Computed values

Crystal; Symmetry; Method; Polycrystalline transverse sound velocity [km/s]; θD from the mean sound velocity [K]; lab value
orthorhombic YSc₂In₂N₅; Cmcm, #63; SevenNet-l3i5 (machine-learned potential); 3.899; 550.8; -
C40 TaSi₂; P6₂22, #180; r²SCAN+rVV10; 4.170; 562.9; Debye temperature 552 K (from elastic constants, resonant ultrasound)
thortveitite-type Y₂Si₂O₇; -; GGA-PBE; 3.906; 548.7; -
trigonal GaAl₅N₆; P31m, #157; GGA-PBE; 5.662; 845.5; -
Li2In2SeS3; C2; GGA-PBEsol; 2.034; 237.8; -
rhombohedral ordered Al₀.₅In₀.₅; R3̄m, #166; GGA-PBEsol; 1.074; 131.6; -
Ba2AlTaO6; Fm-3m; GGA-PBE; 3.687; 517.7; -
AgLiTa2O6; Cmmm; GGA-PBE; 3.454; 497.1; -